Simulation summary

PbCdTe2 [R-3m], (11-20) surface, 9.0 Å film by PBE -> ionization potential 4.8 eV
GaAl3O6 [Cm], neutral Al vacancy (site 3 of 3), 30-atom cell, from the pure elements by rSCAN (remark: doubtful: it includes the strain energy of another functional's geometry) -> formation energy 13.4 eV
ordered Hf0.5Zr0.5C (10-10) surface [R-3m], 5.7 Å film by PW91 (remark: doubtful: it includes the strain energy of another functional's geometry) -> surface energy 3.8 J/m²
ruthenium vanadium tungsten oxide (RuV2WO10) [Pmn2_1] by r²SCAN -> theoretical band gap 0.0 eV
CdSrSbF [P4/nmm] by PBEsol -> mean electron effective mass 0.20 electron masses
MgSiO3 [C2/m], neutral Mg vacancy (V_Mg), 30-atom cell by PBEsol -> mean outward shift of the defect site's first shell of neighbours 0.015 Å, largest shift of a host atom 0.222 Å
zinc-blende CdTe [F-43m], Mn substituting for Cd, 1 in 16 by SevenNet-l3i5 (machine-learned potential) -> substitution energy 0.6 eV
Sb2Se3 [Pnma], sheet, 4 layers by PET-OMat-S+D3(BJ) (machine-learned potential) -> cleavage energy 0.5 J/m²
RbAsF6 (11-20) surface [R-3], 3.8 Å film by PET-OMAD-S (machine-learned potential) (remark: doubtful) -> surface energy 0.1 J/m²
defect chalcopyrite Ga2HgSe4 [I-4], Sn-for-Ga substitution (Sn_Ga) (site 2 of 2), 1 in 10 by PBE+D3(BJ) -> net spin moment of the cell 0.925 μB, largest spin moment on one atom 0.155 μB
AgCu5Sn2 intermetallic [Pmm2], Li-for-Ag substitution (Li_Ag), 1 in 4 by vdW-DF-C09 (remark: doubtful: it includes the strain energy of another functional's geometry) -> substitution energy -0.6 eV
SrCdGeTe4, (100) film, about 13 Å thick (on the ordered crystal's own axes), with Se for the outermost Te by PBEsol -> theoretical band gap 0.7 eV
Hf2TaNbN4 [Pmm2] by MACE-MPA-0 (machine-learned potential) -> volume 11 Å³ per atom
cobalt nickel germanide (CoNiGe2) [Pmc2_1], (010)-oriented surface, 11.9 Å film by PBE -> work function 4.4 eV
AlRu [R-3m] by PBEsol -> volume 13 Å³ per atom [experimental value: AlRu (Pm-3m): volume = 13.39 Å³/atom (diffraction)]
CaH2O2 [P-3m1], sheet, 3 layers by HSE06@PBE -> theoretical smallest direct gap 5.366 eV
scandium aluminum nitride (Sc2AlN3) [C2/m], (001)-oriented surface, 5.9 Å film by r²SCAN -> electron affinity 1.4 eV
Ag2CuSn [Pmn21] by PBEsol -> volume 17 Å³ per atom
wurtzite AlN [P63mc], (10-10) surface, 13.5 Å film by HSE06@PBE -> theoretical band gap 4.0 eV [experimental value: bulk AlN (P63mc): band gap = 6.1 eV (direct)]
ordered Cd0.5Hg0.5Te [P3m1] by PBEsol -> formation energy -0.2 eV per atom
ordered In0.25Ga0.25Al0.5P [P3m1], neutral antisite In on the P sublattice (In_P) (next to 3 Ga and 1 In), 32-atom cell, from the pure elements by PET-OMat-S (machine-learned potential) -> formation energy 2.5 eV
cubic perovskite HgCsF3 [Pm-3m] by PBE0 -> theoretical band gap 3.1 eV
ZnCd2S2Se (100) surface [I-4m2], 8.1 Å film by r²SCAN -> electron affinity 4.0 eV
titanium oxide (TiO2) [Pnma], (010)-oriented surface, 7.4 Å film by HSE06 -> ionization potential 8.8 eV [experimental value: TiO2 (anatase, I41/amd): ionisation energy = 7.3 eV (valence band maximum relative to vacuum)]
hawleyite (CdS), (110)-oriented surface, 10.5 Å film by SCAN -> ionization potential 6.2 eV [experimental value: CdS (phase not stated): ionisation energy = 6.7 eV (single crystal, (110) face, 1x1 surface)]
SnSi2C3 [Imm2], P substituting for C (4-fold site), 1 in 15 by r²SCAN (remark: doubtful: it includes the strain energy of another functional's geometry) -> substitution energy 1.9 eV
AuCd intermetallic [R-3m] by AM05 -> volume 18 Å³ per atom [experimental value: AuCd (Pm-3m): volume = 18.30 Å³/atom (diffraction)]
zinc-blende GaSb [F-43m], (110) surface, 13.0 Å film by r²SCAN (remark: doubtful: it includes the strain energy of another functional's geometry) -> surface energy 0.6 J/m²
Zr2Hf3C2N3 [R3m] by PBE -> density of states within about 0.4 eV of the Fermi level 0.244 states/eV per atom
tetragonal rutile SnO2 (001) surface, 8.0 Å film by PBEsol+D3(BJ) (remark: doubtful: it includes the strain energy of another functional's geometry) -> surface energy 2.4 J/m²
thallium tin chloride (Tl2SnCl6) [Fm-3m], (111)-oriented surface, 5.9 Å film by GLLB-SC -> theoretical band gap 4.8 eV
scandium indium gallium oxide (ScInGa2O6) [P-3m1] by SevenNet-0 (machine-learned potential) -> lowest optical phonon at the zone centre (negative if imaginary) 91.15 cm⁻¹